Cr2Se2ClI (No. 25), nanosheet, layer count 1; r²SCAN+rVV10; magnetization M 1.00 μB per atom
BaMgIn3, (100) surface slab, thickness of about 7 Å, with substitution of the outermost In by Tl; DFT (r2SCAN); E_vac − EF 3.71 eV
Ru4RhPt3 (No. 99), (110) surface plane, t_film = 9.5 Å; DFT-PBEsol; surface energy γ 2.93 J/m2
Zr3PbO8 (No. 121), neutral Zr vacancy defect (Vac_Zr) (8-fold site), periodic cell with 24 atoms; hybrid DFT (HSE06); calculated width of the largest electronic gap close to EF 1.954 eV; calculated energy gap between occupied and unoccupied states 1.954 eV; total spin moment ms of the cell 4 μB; highest spin magnetic moment among all atomic sites 0.834 μB
Ba2SrTi3O9 (Cm), K substituting for Ba, 1 in 4; DFT-PBEsol; unit cell dimension a 5.594 Å; lattice parameter b 16.76 Å; cell length c 3.932 Å; mean dopant-site bond length (CN = 12) 2.824 Å; volume change per atom -0.855 %
Rh5Si3 (No. 55); SCAN (remark: doubtful: it includes the strain energy of another functional's geometry); enthalpy of formation -0.82 eV/atom
LiVSi2O6 pyroxene, (001) surface plane, t_film = 9.9 Å; hybrid DFT (HSE06); E_vac − E_CBM 4.30 eV
BaSrPtSi, (11-20) surface slab, around 11 Å in thickness, indices relative to the ordered structure's axes; DFT-PBEsol; E_vac − EF 2.71 eV
beta1-Cu3Al (No. 225), vanadium on the Cu site (next to 4 Al and 4 Cu), 1 out of 24; DFT-PBEsol; DOS within ~0.4 eV of EF 0.336 states/eV per atom; spin polarisation in the vicinity of the Fermi level -9.72 %; total spin moment ms of the cell 2.594 μB; highest spin magnetic moment among all atomic sites 1.803 μB
CaAgGe2 (No. 62), (010) surface plane, t_film = 10.8 Å; hybrid DFT (HSE06) (remark: doubtful: it includes the strain energy of another functional's geometry); surface energy γ 0.87 J/m2
CaSnN2 (R-3m); DFT-PBEsol (remark: without LO-TO splitting); top zone-centre optical mode 559 cm^-1
Sr2Zn2Sb2O (P63/mmc), B substituting for Zn, 1 in 12; r²SCAN+D3(BJ) (remark: doubtful); total spin moment ms of the cell 0.307 μB; highest spin magnetic moment among all atomic sites 0.009 μB
Ca3Mg2Al, (110) surface slab, thickness of about 11 Å, with substitution of the outermost Ca by La; SCAN+rVV10; DOS within ~0.2 eV of EF 0.829 states/eV per atom
K3TaSeTe3 (R3m), neutral Ta-on-Te antisite, 32-atom cell, from the pure elements; DFT (r2SCAN); energy of formation 7.59 eV
Y2NiGe3 (No. 191), Fe on the Ni site (Fe_Ni), 1 out of 4; DFT (LDA) (remark: doubtful: it includes the strain energy of another functional's geometry); ΔE_sub 1.16 eV
Ga8P5Sb3 (No. 146), neutral P on the Ga site (P_Ga) (next to 2 P and 2 Sb), periodic cell with 32 atoms; DFT (r2SCAN); calculated energy gap between occupied and unoccupied states 0.000 eV
ZrNi4Cu (F-43m), neutral Ni-on-Cu antisite, 24-atom cell; DFT (r2SCAN); DOS within ~0.4 eV of EF 0.780 states/eV per atom
ScTiPd6 (P4/mmm); AM05 (remark: doubtful); DOS within ~0.4 eV of EF 0.592 states/eV per atom
Ca3Pt4Zn7 (No. 2), Al on the Zn site (Al_Zn) (next to 3 Pt and 5 Zn), 1 out of 14; hybrid DFT (HSE06); DOS within ~0.4 eV of EF 0.326 states/eV per atom
V2Pd8As (No. 2), Au on the Pd site (Au_Pd) (next to 1 As), 1 out of 24; r²SCAN+D3(BJ)-ATM+SOC (remark: doubtful: it includes the strain energy of another functional's geometry); ΔE_sub 0.50 eV
RhNiCu2 (No. 119); DFT-PBEsol; magnetization M 0.27 μB per atom
Pb2SeTe (No. 59), I on the Te site (I_Te), 1 out of 8; hybrid DFT (HSE06); calculated width of the largest electronic gap close to EF 0.463 eV; calculated energy gap between occupied and unoccupied states 0.000 eV; vs observed: undoped PbSe0.5Te0.5 (alloy, Fm-3m): band gap 0.3 eV (300 K, optical gap)
MgCdZnSe3 (No. 156), neutral Mg vacancy defect (Vac_Mg), periodic cell with 54 atoms; DFT (r2SCAN) (remark: doubtful: the moment doesn't fit the electron count, so bands are partly filled on this k-mesh); total spin moment ms of the cell 1.621 μB; highest spin magnetic moment among all atomic sites 0.335 μB
NbNiSi (No. 62), (001) surface plane, t_film = 7.0 Å; vdW-DF-cx (remark: doubtful: it includes the strain energy of another functional's geometry); surface energy γ 3.19 J/m2